Computed values

## β-cesium chloride
DFT (LDA) results
calculated smallest direct gap: 4.893 eV
measured: CsCl (Pm-3m): band gap 8.3 eV

## PbSb2O6-type CaSb2O6 (P-31m)
GW (G₀W₀@PBE) results
calculated smallest direct gap: 5.185 eV

## cubic gallium arsenide, +2.25% [110]/[001] shear strain
DFT (PBE) results
calculated smallest direct gap: 0.290 eV
measured: unstrained GaAs (cubic, F-43m): band gap 1.42 eV (direct)

## tetragonal lithium cyanamide (Li₂CN₂) (I4/mmm, No. 139), (001)-plane biaxial strain: +3%, cell clamped out of plane
hybrid DFT (HSE06) results
calculated smallest direct gap: 4.836 eV

## B1 lead sulfide
HSE06@PBE results
calculated smallest direct gap: 0.659 eV
measured: smallest direct gap 0.41 eV (rocksalt, 300 K, direct)

## alpha-germanium telluride (R3m, No. 160), uniaxial strain ∥ [1-100]: -2%
PBEsol0 results
calculated smallest direct gap: 1.631 eV

## cubic potassium telluride (K₂Te) (Fm-3m, No. 225)
GW (G₀W₀@PBEsol) results
calculated smallest direct gap: 3.693 eV

## matlockite PbFCl
DFT (PBEsol) results
calculated smallest direct gap: 3.352 eV
measured: optical gap 4.59 eV (single crystal, transmission edge)

## ScGaAl2N4 (P4mm)
PBE0 results
calculated smallest direct gap: 2.608 eV

## tetragonal InAl₂PAs₂ (I-4m2, No. 119), +1.5% biaxial strain parallel to (001)
PBEsol+D3(BJ) results
calculated smallest direct gap: 1.243 eV

## wurtzite silicon carbide, +0.8% biaxial strain parallel to (11-20)
PBE0 results
calculated smallest direct gap: 5.797 eV
measured: unstrained SiC (cubic, F-43m): smallest direct gap 6.0 eV (300 K)

## cubic beryllium telluride (BeTe) (F-43m, No. 216), under an applied pressure of 0.5 GPa
HSEsol results
calculated smallest direct gap: 4.466 eV
measured: BeTe (F-43m) at ambient pressure: smallest direct gap 4.1 eV (298 K)

## trigonal GaBPSb (P3m1, No. 156)
rSCAN results
calculated smallest direct gap: 1.125 eV

## calcite calcium carbonate
AM05 results
calculated smallest direct gap: 5.125 eV

## rhombohedral ScAlN₂ (R3m, No. 160), uniaxial strain ∥ [1-100]: -1.6%
DFT (LDA) results
calculated smallest direct gap: 3.082 eV

## rhombohedral TlYS₂ (R-3m, No. 166)
DFT (PBE) results
calculated smallest direct gap: 2.510 eV